Within DFT-PBEsol, CuAlCl4 [P-42c] (+3% shear strain between [001] and [110]) (remark: without LO-TO splitting) is found to have a highest-frequency Γ mode without LO–TO splitting of 500 cm-1.

SrPbZrTiO₆ [No. 25] (+1.5% uniaxial strain along [001]) was studied in DFT-PBE, where its cell volume per atom equals 14.0 Å3/atom.

Within DFT-r2SCAN, Mg2SnGeO6 [R3] is found to have a cell volume per atom of 10.3 Å3/atom.

Within DFT-PBE, CsTlBr₃ [No. 221] (-1.5% uniaxial strain along [110]) is found to have a cell volume per atom of 40.4 Å3/atom.

A sheet of Zn2NBr (+1% biaxial strain in its plane) was studied in DFT-PBE, where its lowest zone-center optical phonon frequency (negative if imaginary) equals 69.60 cm-1.

Within CHGNet 0.3.0 (machine-learned potential), Li₂HfWO₆ [No. 5] (+0.8% uniaxial strain along [001]) is found to have a cell volume per atom of 12.8 Å3/atom.

B2 ScAl [No. 221] was studied in SevenNet-0 (machine-learned potential), where its Hill-averaged shear modulus GH equals 13.76 GPa, its VRH-averaged elastic modulus E equals 39.20 GPa, its C11 equals 89.53 GPa, its C12 equals 85.83 GPa, its C44 equals 37.44 GPa and its isotropic Poisson ratio (VRH) equals 0.425.

Within PBE+D3(BJ), NbRe3S4Se4 [Pm] is found to have a cell volume per atom of 18.7 Å3/atom.

RuRhAl [No. 156] was studied in MACE-MPA-0 (machine-learned potential), where its cell volume per atom equals 14.1 Å3/atom.

ZrCoBi [No. 216] was studied in GW (G0W0 from PBE), where its theoretical band gap equals 1.21 eV.

La₃Sc₃Tl₂C₂ [No. 115] (-1.5% biaxial strain in the (001) plane) was studied in PET-OMat-S (machine-learned potential), where its total energy per atom referenced to zero strain equals 4.172 meV per atom and its mean in-plane stress (negative in compression) equals -1.911 GPa.

ordered In₀.₅Ga₀.₅Se [No. 140] (+0.8% uniaxial strain along [100]) was studied in DFT-PBE, where its cell volume per atom equals 27.6 Å3/atom.

MnFe₂Pt [No. 156] was studied in DFT-PBE, where its E_f equals 0.18 eV/atom.

MgScTe₂I [No. 119] was studied in DFT-PBE (remark: without LO-TO splitting), where its highest-frequency Γ mode without LO–TO splitting equals 264 cm-1.

rock-salt SrSe (at 4 GPa) was studied in HSE06@PBE, where its theoretical minimum direct energy gap equals 3.638 eV. Experimentally, SrSe (Fm-3m) at ambient pressure has a smallest direct gap of 4.47 eV (single crystal, optical spectra).

Within DFT-r2SCAN, ZnGeN₂ [No. 46] is found to have a unit cell dimension a of 5.525 Å, a unit-cell parameter b of 7.409 Å, a c lattice constant of 5.264 Å, a volumetric mass density of 5.117 g/cc and a ⟨dNN⟩ of 1.857 Å.

Zr3Si3N8 [R3] (+2.4% biaxial strain in the (0001) plane) was studied in DFT (LDA), where its theoretical minimum direct energy gap equals 2.345 eV.

Within GFN1-xTB (tight binding), fcc Ag is found to have an aggregate compressional wave velocity VP of 3.861 km/s, a S-wave velocity of the polycrystalline material of 1.510 km/s and a θD from elastic constants of 191.2 K. Measurements on Ag (Fm-3m) find a longitudinal speed of sound of 3650 m/s (298 K), a transverse speed of sound of 1610 m/s (298 K) and a Debye temperature of 215 K (fcc, 298 K).

Within DFT-PBE, K2AgVTe4 [Fddd] is found to have a conduction-band effective mass of 1.52 mₑ.

Within PET-OMAD-S (machine-learned potential), C40 TaSi2 [P6422] (+3% uniaxial strain along [1-100], other dimensions held) is found to have a total energy per atom referenced to zero strain of 12.66 meV per atom and an axial stress under uniaxial loading (tensile positive) of 9.021 GPa.

Au₃Cd [No. 221] was studied in DFT-PBEsol, where its unit cell dimension a equals 4.124 Å, its volumetric mass density equals 16.65 g/cc and its ⟨dNN⟩ equals 2.916 Å.

Within DFT-r2SCAN, SrV₆O₁₆ [No. 38] is found to have a largest on-site spin moment of 0.000 Bohr magnetons.

Within DFT-HSE06, SrSnTi2O6 [P4/mmm] (at 2 GPa) is found to have a theoretical minimum direct energy gap of 2.665 eV.

ScCoBC [No. 99] was studied in MACE-MPA-0 (machine-learned potential), where its cell volume per atom equals 10.6 Å3/atom.

Sr₄ZrO₆ [No. 167] was studied in DFT-PBEsol, where its cell volume per atom equals 15.4 Å3/atom.

Within PET-MAD-S 1.6 (machine-learned potential), SrHfBi₂Sb₂ [No. 39] (+3% biaxial strain in the (100) plane) is found to have a total energy per atom referenced to zero strain of 16.46 meV per atom and a mean in-plane stress (negative in compression) of 2.799 GPa.

Ag2GaVTe4 [I-4] was studied in DFT-PBE, where its largest on-site spin moment equals 1.774 Bohr magnetons.

Within HSE06@PBE, CsAg₃O₂ [No. 164] is found to have a theoretical minimum direct energy gap of 2.640 eV.

Al₂NP [No. 156] was studied in DFT (LDA) (remark: doubtful), where its Hill-averaged shear modulus GH equals 59.22 GPa, its VRH-averaged elastic modulus E equals 152.6 GPa, its C11 equals 194.7 GPa, its C12 equals 81.28 GPa, its C13 equals 67.48 GPa and its C33 equals 267.0 GPa.

TaMoS₂Se₂ [No. 187] (-2.4% biaxial strain in the (0001) plane) was studied in PBE+D3(BJ), where its lowest zone-center optical phonon frequency (negative if imaginary) equals 27.27 cm-1.

Within rVV10, WMo₂VSe₈ [No. 187] (+1% biaxial strain in the (0001) plane) is found to have a magnetic moment of 0.07 μ_B/atom.

perovskite CsCdF₃ was studied in DFT-r2SCAN, where its cell volume per atom equals 17.9 Å3/atom.